Computed values

* trigonal GeSn<sub>4</sub>S<sub>7</sub>Se<sub>3</sub> (space group P3m1): GW (G₀W₀@HSE06) calculated smallest direct gap 1.627 eV
* orthorhombic ZrY<sub>3</sub>As<sub>4</sub> (space group Cmmm): r²SCAN (remark: without LO-TO splitting) highest zone-center phonon frequency 227 cm⁻¹
* Ca3NiTiO6 (space group R-3c): r²SCAN volume 11.9 Å³ per atom
* cubic ZnCuAgY (space group F-43m): PBEsol lowest optical phonon at the zone centre (negative if imaginary) 84.04 cm⁻¹
* TiPdGe (space group F-43m): PBEsol transverse speed of sound in a polycrystal 2.728 km/s, elastic Debye temperature 354.6 K
* trigonal Al<sub>2</sub>Cu<sub>3</sub>PdZr<sub>2</sub> (space group P3m1): EAM (force field) bulk modulus 104 GPa
* orthorhombic Co<sub>4</sub>Mn<sub>3</sub>Ge (space group Cmcm): PET-OMat-S (machine-learned potential) bulk modulus 215 GPa
* trigonal TiSn<sub>2</sub>S<sub>6</sub> (space group P-31m): r2SCAN+rVV10 hole mass (harmonic mean over directions) 0.676 m_e, shear modulus (Hill average) 21.38 GPa, Young's modulus (Hill average) 53.56 GPa, elastic constant C11 127.2 GPa, elastic constant C12 39.41 GPa
* orthorhombic C<sub>2</sub>H<sub>2</sub>N<sub>2</sub>S<sub>2</sub> (space group Pbca): r2SCAN+D3(BJ)-ATM volume 14.2 Å³ per atom [expt.: volume 14.53 Å³/atom (296 K, diffraction)]
* hexagonal ZrCuLa<sub>3</sub>S<sub>7</sub> (space group P6<sub>3</sub>), +2.4% biaxial strain parallel to (10-10), zero out-of-plane strain: HSE06 calculated band gap 2.90 eV
* AuIn2BiSe2 (space group I-4m2): PET-MAD-S 1.6 (machine-learned potential) volume 30.8 Å³ per atom
* Ba3SrRh2O9 (space group P-3m1), at 6 GPa: PBEsol volume 14.4 Å³ per atom
* rhombohedral TeO<sub>3</sub> (space group R-3c), +6.75% [1-100]/[11-20] shear strain: TPSSh calculated smallest direct gap 2.420 eV
* monoclinic C<sub>10</sub>H<sub>12</sub>N<sub>2</sub> (space group P2<sub>1</sub>/c), P = 2 GPa: r2SCAN+rVV10 volume 7.5 Å³ per atom [expt.: C10H12N2 (P21/c) at ambient pressure: volume 9.28 Å³/atom (298 K, diffraction)]
* rhombohedral AlCr<sub>2</sub>ScO<sub>6</sub> (space group R3): WC calculated band gap 1.56 eV
* BaRhTeO6 (space group P312): TPSS spin polarisation near the Fermi level -96.30 %, largest spin moment on one atom 0.565 μB